- LiInSe2 in P3m1: PBEsol arithmetic mean of the Voigt and Reuss shear moduli 11.49 GPa, Young's modulus (Voigt–Reuss–Hill average) 30.69 GPa, stiffness matrix element C11 58.57 GPa, stiffness matrix element C12 31.20 GPa, stiffness matrix element C13 16.88 GPa, stiffness matrix element C33 41.47 GPa
- rutile titanium(IV) oxide, -3% (001) biaxial strain: GFN1-xTB (tight binding) lowest optical-branch frequency at the BZ center (negative for an imaginary mode) -192.2 1/cm
- Ti4PtZn in C2/m: SevenNet-0 (machine-learned potential) lowest optical-branch frequency at the BZ center (negative for an imaginary mode) 25.67 1/cm
- MnFeCo3Ni3 in P4mm, -1% uniaxial strain along [110]: MEAM (force field) mean atomic volume 11.2 A^3/atom
- Y2CdSe4 in No. 227, at p = 1.5 GPa: LDA mean atomic volume 26.4 A^3/atom
- rock-salt SrS in Fm-3m, at 3 GPa: r2SCAN computed E_gap 2.79 eV [expt.: SrS (Fm-3m) at ambient pressure: band gap 4.1 eV]
- TaMoTe4 in No. 187: r2SCAN electronic density of states near the Fermi level (within about 0.2 eV) 0.474 states/eV per atom
- niobium(IV) carbide (NbC) in No. 187: PBE mean atomic volume 11.6 A^3/atom [expt.: NbC (Fm-3m): volume 11.16 Å³/atom (diffraction)]